Formula  Space group  Case  Theory  Result  measured
cubic cesium tin bromide  Pm-3m  -1% [110] uniaxial strain  PBE  computed direct band gap 0.648 eV  -
CaCdPF  P4/nmm  -  WC  volume per atom 17.8 Å^3/atom  -
NaLiSc2Te4  P4/mmm  -  AM05  formation enthalpy -1.04 eV/atom  -
Au3In4Sn2  P-3m1  +0.75% [0001] uniaxial strain  PET-OMat-S (machine-learned potential)  volume per atom 25.3 Å^3/atom  -
Ga3PAsSb  P3m1  (0001)-plane biaxial strain: +0.75%  r²SCAN  computed E_gap 0.00 eV  -
K4Mg2Ni6Au  R-3m  -  PBE  maximum spin magnetic moment on a single atom 0.220 Bohr magnetons  -
MgZn  R-3m  at 5 GPa  r²SCAN  volume per atom 16.7 Å^3/atom  -
InAlSb2  P3m1  P3m1 ordered phase, 33% dissimilar pairs  PBEsol  volume per atom 31.9 Å^3/atom  -
MgCdZnO3  Cmc21  -  PBEsol  volume per atom 13.1 Å^3/atom  -
HfSiCSn  Pmm2  on the lattice of PbSiCSn  rev-vdW-DF2  mean NN distance 2.256 Å; average nearest-neighbor distance at the 6-coordinate Hf site 3.161 Å  -
Mn2AsP2  P63/mmc  +0.75% biaxial strain in the (11-20) plane  rev-vdW-DF2  average DOS within approximately ±0.2 eV of the Fermi level 0.736 states/eV per atom; energy relative to the unstrained structure 1.113 meV atom⁻¹; mean in-plane stress (negative in compression) 1.847 GPa  -
Ba2ZnAsBi  Ima2  +1.6% uniaxial strain along [100]  PBE  computed direct band gap 0.394 eV  -
molybdenum monoarsenide (MoAs)  I41md  -  SevenNet-0 (machine-learned potential)  formation enthalpy -0.16 eV/atom  -
LiNaTa2O6  R3  -  PBE  volume per atom 11.6 Å^3/atom  -
WRuIr2O8  Cmmm  -3% biaxial strain in the (100) plane  LDA  average DOS within approximately ±0.4 eV of the Fermi level 0.412 states/eV per atom  -
lanthanum scandate (LaScO3)  P3m1  at 4.5 GPa  GW (G0W0@PBE)  computed direct band gap 5.692 eV  LaScO3 (Pnma) at ambient pressure: band gap = 6.0 eV (onset of optical conductivity)